DFT results

Sr2CrReO6 (Fm-3m); PBEsol (remark: doubtful); lattice constant a 7.766 Å; density 7.226 g/cm³; mean distance to the nearest neighbour 2.095 Å; mean distance from Sr to its 12 nearest neighbours 2.746 Å; vs experiment: a = 7.815 Å (powder, X-ray diffraction)
Nb<sub>2</sub>Sn<sub>2</sub>O<sub>7</sub> (C2/m), gallium atom occupying a tin lattice site, with 12.5% gallium; HSE06; lattice constant a 7.968 Å; lattice constant b 7.931 Å; lattice constant c 5.326 Å; mean distance from the doped site to its 4 nearest neighbours 2.045 Å; change in volume per atom 5.028 %
Cd<sub>2</sub>Sr<sub>3</sub>P<sub>4</sub> (C2/m), carbon atom occupying a phosphorus lattice site (8-fold site), 1 in every 16 substituted; r2SCAN; lattice constant a 16.07 Å; lattice constant b 4.341 Å; lattice constant c 6.886 Å; mean distance from the doped site to its nearest neighbour 1.811 Å; change in volume per atom -1.034 %
Mo<sub>2</sub>V (Cmcm); r2SCAN; lattice constant a 3.092 Å; lattice constant b 13.11 Å; lattice constant c 4.373 Å; density 9.101 g/cm³; mean distance to the nearest neighbour 2.654 Å; shortest distance between two atoms 2.642 Å